DFT results

HSE run on rutile TiO2 (P42/mnm), Pt on Ti's site finished: zero phonon line (electron capture at charge +1) = 2.80 eV, relaxation energy (electron capture at charge +1) = 0.73 eV, mean phonon energy (electron capture at charge +1) = 85 meV, lower bound on the Huang Rhys factor (electron capture at charge +1) = 8.6, classical barrier to nonradiative capture (electron capture at charge +1) = 1.45 eV, emission peak if radiative (electron capture at charge +1) = 2.06 eV
HSE run on HfOS (P213), vacant S site (remark: further charges may be stable) finished: transition level above valence band (+2/+1) = 2.37 eV, transition level below conduction band (+2/+1) = 1.64 eV, transition level above valence band (+1/0) = 2.74 eV, transition level below conduction band (+1/0) = 1.27 eV
r²SCAN run on Cu2HgGeTe2S2(1 1 1) surface (Fmm2), Hg-terminated, with S beneath finished: work function = 5.44 eV
r2SCAN+rVV10 run on C14H12CdN8S2(0 1 0) surface (P-1), H-terminated, with H and C beneath finished: outer atoms move out from slab middle (H) = 0.21 Å
HSE run on HfZrO4 (Pc), Y on Hf's site next to interstitial H, an ordered alloy (remark: the host may rearrange around Y_Hf(+1)) finished: binding energy (positive if they attract) (Fermi level at the host's own trapped hole's level) = -0.06 eV
r2SCAN with HSE06 band edges run on 3C-SiC, Ru on the C site (remark: further charges may be stable) finished: unpaired electrons (charge +2) = 2, unpaired electrons (charge 0) = 0.00
HSE run on La2NbO5(1 0 1) surface (I4/m), O-terminated, with La beneath, from the bulk band edges finished: ionization energy = 5.49 eV
r2SCAN+rVV10 run on PtTe5 (Cmmm) finished: layer thickness between outermost nuclei = 4.42 Å, layer spacing in the crystal = 7.39 Å, shortest contact between layers = 3.58 Å
r2SCAN+U run on PbCrO(BO3) (Pnma), (1 0 1)-oriented surface, O-terminated, with B, Pb, 2 O, Pb and O beneath finished: outer atoms move out from slab middle (O) = -1.03 Å
r2SCAN with HSE06 band edges run on Ba3Si4P6 (P21/m), C on the P site, 4f site at (0.29, 0.0, 0.18) finished: transition level above valence band (+1/-1) = 0.54 eV, transition level below conduction band (+1/-1) = 0.55 eV
r²SCAN run on α-CeIr2Si2(1 0 1) surface, terminated by a half-occupied layer of Ce, with Ir beneath finished: outer atoms move out from slab middle (Ce) = -0.07 Å
r²SCAN run on LaRh3Si2 (Imma), (101) surface, ending in Rh over 2 Si and, on the other side, ending in 2 Si over LaRh2 finished: mean surface energy = 1.68 J/m², mean tensile surface stress averaged over directions = 2.0 N/m
r²SCAN run on Cu2TiTe3(1 0 0) surface (C2/m), Cu-terminated, with 2 Te beneath finished: tensile surface stress averaged over directions = -0.3 N/m
r²SCAN run on Sr2Zn2Sb2O(11-20) surface (P63/mmc), Sr2Zn2Sb2O-terminated, with Sr2Zn2Sb2O beneath finished: surface energy = 0.68 J/m²
r²SCAN run on Hf2Nb2C3(1 0 0) surface (C2/m), terminated by a half-occupied layer of C, with Hf beneath finished: surface energy = 3.08 J/m²
r2SCAN with HSE06 band edges run on CuCdGaS3 (Cm), Mg on the Ga site finished: unpaired electrons (charge 0) = 1, unpaired electrons (charge -1) = 0.00
r2SCAN with HSE06 band edges run on Sc2SeS2 (Immm), Mg on the Sc site (remark: further charges may be stable) finished: emission width at 300 K (electron capture at charge 0) = 0.38 eV
HSE run on Cu2CdGeTe0.4Se3.6 (I-42m), chemically disordered alloy finished: computed band gap with spin-orbit coupling = 0.77 eV, computed gap bowing = 0.38 eV
r2SCAN+rVV10 with HSE06 band edges run on chalcopyrite ZnSiSb2, antisite Si on the Zn sublattice (remark: further charges may be stable) finished: transition level above valence band (+2/0) = 0.63 eV, transition level below conduction band (+2/0) = 0.55 eV
r2SCAN with HSE06 band edges run on Mg3MoN4 (Pmn21), Li on the Mg site, site at 0 0.16 0, multiplicity 2, Wyckoff letter a (remark: further charges may be stable) finished: emission width at 300 K (electron capture at charge 0) = 0.48 eV
r2SCAN with HSE06 band edges run on MgBeSn2P4 (I-4), Li on the Be site, in the growth regime where the defect forms most readily finished: formation energy with Fermi level in mid gap = 0.66 eV
r2SCAN with HSE06 band edges run on monoclinic GaAlO3, vacant Al site finished: zero phonon line (electron capture at charge -2) = 2.37 eV, relaxation energy (electron capture at charge -2) = 1.17 eV, mean phonon energy (electron capture at charge -2) = 66 meV, lower bound on the Huang Rhys factor (electron capture at charge -2) = 17.6, classical barrier to nonradiative capture (electron capture at charge -2) = 0.31 eV, emission peak if radiative (electron capture at charge -2) = 1.20 eV
r²SCAN run on Zr2CoSi2 (C2/m), neutral vacant Si site, Si-rich chemical potentials, position 4i, (x, y, z) = (0.49, 0, 0.62) finished: formation energy = 3.68 eV
HSE run on Li2CaGeO4(0 0 1) surface (I-42m), terminated by a half-occupied layer of Li, with 2 O beneath, from the bulk band edges finished: electron affinity = -0.02 eV
r2SCAN+rVV10 with HSE06 band edges run on 2H-MoSe2, vacant Mo site, in the growth regime where the defect forms most readily finished: formation energy with Fermi level at valence band top (charge +2) = 4.08 eV, formation energy with Fermi level at valence band top (charge +1) = 3.74 eV, formation energy with Fermi level at valence band top (charge 0) = 3.81 eV, formation energy with Fermi level at valence band top (charge -1) = 4.26 eV, formation energy with Fermi level at valence band top (charge -2) = 5.24 eV, formation energy with Fermi level at valence band top (charge -3) = 6.47 eV
r2SCAN+U run on LaTi0.375Sc0.625O3 (Pnma), chemically disordered alloy finished: mean sizes of spin moments in atomic spheres (Ti) = 0.66 μB
r2SCAN with HSE06 band edges run on GeAs2O4 (P21/c), N on O's site, site 4e at 0.17 0.23 0.81 finished: unpaired electrons (charge +1) = 0.00, unpaired electrons (charge 0) = 1, unpaired electrons (charge -1) = 0.00
r2SCAN+U run on Ni0.875Mg0.125WO4 (P2/c), chemically disordered alloy finished: formation energy = -2.02 eV per atom
HSE run on Li2W2O7 (P-1), Mg on the Li site, Wyckoff site 2i, x = 0.14, y = 0.5, z = 0.77 (remark: further charges may be stable) finished: transition level above valence band (+1/0) = 4.15 eV, transition level below conduction band (+1/0) = 0.96 eV
r²SCAN run on Nb0.75Ti2.25Se4 (P63/m), chemically disordered alloy finished: mean sizes of spin moments in atomic spheres (Ti) = 0.49 μB
r2SCAN+rVV10 run on InSb2Te4 (R-3m), neutral In vacancy, In-rich finished: formation energy = 0.32 eV
r2SCAN+rVV10 run on Sr3As4 (Fdd2) finished: volume = 28.3 Å³ per atom; vs experimental value: volume = 28.30 Å³/atom (diffraction)